[vdW-DF3-opt2] CaNiCN in P4/nmm, no. 129: volume = 11.0 Å³/atom
[SevenNet-l3i5 (machine-learned potential)] La2FeCoO6 in R-3, no. 148: volume = 12.1 Å³/atom
[DFT-r2SCAN] B4As3P in Cm, no. 8: volume = 13.2 Å³/atom
[DFT-r2SCAN] W6Pb2GeP3 in Cmm2, no. 35: volume = 16.9 Å³/atom
[WC] VPt in P4/mmm, +1% biaxial strain in the (001) plane: volume = 14.0 Å³/atom [experimental value: unstrained VPt (P4/mmm): volume = 14.08 Å³/atom (diffraction)]
[DFT (LDA)] Mg3BeP2N6 in P1, no. 1: volume = 9.8 Å³/atom
[rSCAN] LuY3Ag2 in P4/mmm, no. 123: volume = 26.3 Å³/atom
[DFT-r2SCAN] MgHg3SeTe2S in Pm: volume = 30.9 Å³/atom